Compound; Space group; System; measured; Theory; Remark; Result
KF; Fm-3m; +1.6% biaxial strain in the (111) plane, other dimensions held; unstrained KF (NaCl structure, Fm-3m): band gap = 11.0 eV (approximate value); HSE06 hybrid DFT; -; "calculated minimum direct band gap 7.898 eV; elastic strain energy 1.738 meV/atom; average in-plane stress (tensile positive) 1.083 GPa"
Zr2CoAl8 intermetallic; P4/mmm, no. 123; -; -; DFT-LDA; -; volume per atom 16 Å3/atom
TiRu2; Cmcm; -; -; DFT-LDA; -; calculated bandgap energy 0.0 eV
Ni3PtAl4 intermetallic; Pmmm, no. 47; cell parameters taken from Ru3PtAl4; -; HSE12s; -; calculated bandgap energy 0.0 eV
iridium germanide (IrGe); Pnma, no. 62; -; volume = 15.37 Å³/atom (diffraction); BEEF-vdW; -; volume per atom 16 Å3/atom
cadmium mercury sulfide (Cd3HgS4); P-43m, no. 215; -; -; DFT-LDA; doubtful: it includes the strain energy of another functional's geometry; energy of mixing ΔE_mix (reference states: CdS and HgS, both in space group F-43m) 2.058 meV/atom
H2HfS2; C2/m, no. 12; -; -; rVV10; -; volume per atom 19 Å3/atom
strontium scandate (SrSc2O4); Cmcm, no. 63; -; -; DFT-LDA; doubtful: it includes the strain energy of another functional's geometry; formation enthalpy -3.7 eV atom⁻¹
TiNb2GaC3; R3m; -; -; r2SCAN+SOC; doubtful: it includes the strain energy of another functional's geometry; formation enthalpy -0.2 eV atom⁻¹
cesium yttrium mercury fluoride (CsYHgF6); P312, no. 149; uniaxially strained by +1% along [0001]; -; TM; -; calculated minimum direct band gap 3.535 eV
barium lead iodide (BaPbI); R-3m, no. 166; -; -; HSE06+D3(BJ); doubtful: it includes the strain energy of another functional's geometry; formation enthalpy -1.4 eV atom⁻¹
NaScTe2; P-3m1; -; -; PET-OMAD-S (machine-learned potential); -; "Voigt–Reuss–Hill shear modulus 20.42 GPa; Hill-averaged Young's modulus 51.02 GPa; elastic stiffness c11 65.50 GPa; elastic stiffness c12 22.36 GPa; elastic stiffness c13 17.47 GPa; elastic stiffness c33 60.68 GPa"
WMoRu5Cu intermetallic; Amm2, no. 38; -; -; r2SCAN+SOC; -; electronic density of states near the Fermi level (within about 0.2 eV) 0.760 states/eV per atom
Li2ZnSi; F-43m; -; -; DFT (PBEsol); doubtful: two programs disagree under PBEsol; "average κ_L at 300 K 5.046 W m-1 K-1; isotropic average of the lattice thermal conductivity tensor at 300 K in the absence of isotopic disorder 5.155 W m-1 K-1"
LiVCoAl; F-43m; +2.4% biaxial strain in the (001) plane, other dimensions held; -; PET-OMat-S (machine-learned potential); -; lowest optical-branch frequency at the BZ center (negative for an imaginary mode) 205.5 cm⁻¹
copper indium carbide (Cu3InC); Pm-3m, no. 221; -; -; HSE06 hybrid DFT; -; formation enthalpy 0.4 eV atom⁻¹
wurtzite cadmium selenide; -; at 1 GPa; CdSe (P63mc) at ambient pressure: band gap = 1.7 eV (bulk); DFT (PBEsol); -; calculated minimum direct band gap 0.577 eV
calcium rhenium fluoride (CaReF6); R-3, no. 148; -; -; optB88-vdW; -; highest spin magnetic moment among all atomic sites 2.490 μ_B
Zn3PtSn8 intermetallic; Pm-3m, no. 221; -; -; DFT-LDA; doubtful; electronic density of states near the Fermi level (within about 0.4 eV) 0.482 states/eV per atom
VMo2S5Se; P3m1; on the lattice of WMo2S5Se; -; r2SCAN meta-GGA; -; net spin moment 0.1 μ_B/atom
potassium cadmium aluminum sulfide (KCd2AlS4); I-42m, no. 121; -; -; r2SCAN meta-GGA; -; "lowest optical-branch frequency at the BZ center (negative for an imaginary mode) 56.62 cm⁻¹; ε_∞ (isotropic average) 4.881; directionally averaged long-wavelength refractive index 2.209"
beryllium telluride (BeTe); P42/mnm, no. 136; -; -; GFN1-xTB (tight binding); -; volume per atom 23 Å3/atom
velikite (Cu2HgS4Sn); -; uniaxially strained by +2% along [110]; -; r2SCAN+SOC; -; "elastic strain energy 1.950 meV/atom; uniaxial stress (tension positive) 1.474 GPa"
MgPdGa intermetallic; P-6m2, no. 187; -; -; HSE06 hybrid DFT; -; volume per atom 17 Å3/atom